wittichenite (BiCu3S3) / r²SCAN / cohesion energy 3.55 eV/atom
hausmannite (manganese(II,III) oxide) / r²SCAN+D3, under hydrostatic pressure (remark: D3 may have made this false) / bulk modulus K 145 GPa [observed: bulk modulus 134 GPa (tetragonal spinel, powder, high-pressure XRD)]
α-SnO [P4/nmm] / r²SCAN / cohesion energy 4.38 eV/atom [observed: cohesive energy 833 kJ/mol (heats of formation)]
palmierite-type barium orthovanadate / r²SCAN+rVV10 / cohesion energy 6.22 eV/atom